GaAlO3 (R32)
functional: DFT-LDA
ΔHf: -2.8 eV atom⁻¹

Li2PdP2O7 (Imma)
functional: SevenNet-l3i5 (machine-learned potential)
ΔHf: -2.0 eV atom⁻¹

ZrTiO4 (P21)
functional: DFT (PBEsol)
remark: doubtful: it includes the strain energy of another functional's geometry
ΔHf: -3.3 eV atom⁻¹
experiment: ZrTiO4 (Pbcn): formation enthalpy -2024.1 kJ/mol (298 K)

CsRbPtCl3Br3 (R3m)
functional: DFT (PBE)
ΔHf: -1.2 eV atom⁻¹

Ca2Ir2SO5 (Cm)
functional: DFT (PBE)
ΔHf: -1.5 eV atom⁻¹

In2Ga3AlSb6 (Cm)
functional: DFT (PBEsol)
ΔHf: -0.1 eV atom⁻¹

Sn2GeSi (Pmm2)
functional: DFT (PBEsol)
ΔHf: 0.1 eV atom⁻¹

HfTiC2 (Pmmn)
functional: DFT (PBEsol)
remark: doubtful: it includes the strain energy of another functional's geometry
ΔHf: -1.0 eV atom⁻¹

HfMoAs4 (Cm)
functional: MACE-MPA-0 (machine-learned potential)
ΔHf: -0.4 eV atom⁻¹

SnSi6C7 (R3m)
functional: MACE-MPA-0 (machine-learned potential)
ΔHf: -0.1 eV atom⁻¹

In2SiGeO7 (Cm)
functional: revPBE
remark: doubtful: it includes the strain energy of another functional's geometry
ΔHf: -1.7 eV atom⁻¹

LiFe6Si2Ge2 (R3m)
functional: LAK
remark: doubtful: it includes the strain energy of another functional's geometry
ΔHf: 0.1 eV atom⁻¹

HfTaN2 (P-6m2)
functional: DFT-LDA
remark: doubtful: it includes the strain energy of another functional's geometry
ΔHf: -2.0 eV atom⁻¹

Sc3Ga2N5 (C2/m)
functional: PET-OMAD-S (machine-learned potential)
ΔHf: -1.3 eV atom⁻¹

SnZnSe2 (R3m), 2D sheet, 1-layer slab
functional: PBEsol+D3
ΔHf: -0.2 eV atom⁻¹

Hf3ZrS5Se3 (Pm)
functional: r2SCAN+rVV10
remark: doubtful: it includes the strain energy of another functional's geometry
ΔHf: -1.8 eV atom⁻¹

In2GaAlN4 (P3m1)
functional: DFT (PBE)
ΔHf: -0.3 eV atom⁻¹

chalcopyrite-type zinc germanium diphosphide
functional: SevenNet-l3i5 (machine-learned potential)
ΔHf: -0.2 eV atom⁻¹
experiment: formation enthalpy -96.7 kJ/mol

ZrTiSe2Te2 (Pm), 2D sheet, 1-layer slab
functional: PBE+D3(BJ)
ΔHf: -0.9 eV atom⁻¹

HfSnO4 (Cmmm)
functional: DFT (PBEsol)
remark: doubtful: it includes the strain energy of another functional's geometry
ΔHf: -2.7 eV atom⁻¹

HfTiO4 (P-421m)
functional: DFT (PBEsol)
ΔHf: -3.4 eV atom⁻¹
experiment: HfTiO4 (orthorhombic alpha-PbO2 type, disordered, Pbcn): formation enthalpy -2034 kJ/mol (powder, 298 K, oxide-melt solution calorimetry with tabulated oxide enthalpies)

Al2O3 (R-3)
functional: SevenNet-l3i5 (machine-learned potential)
ΔHf: -3.0 eV atom⁻¹
experiment: Al2O3 (α, R-3c): formation enthalpy -1675.7 kJ/mol

chalcopyrite magnesium silicon nitride (I-42d)
functional: PET-MAD-S 1.6 (machine-learned potential)
ΔHf: -1.4 eV atom⁻¹

LaYTe6 (Amm2), sheet, 1 layer
functional: PET-MAD-S 1.6 (machine-learned potential)
remark: doubtful: it includes the strain energy of another functional's geometry
ΔHf: -1.2 eV atom⁻¹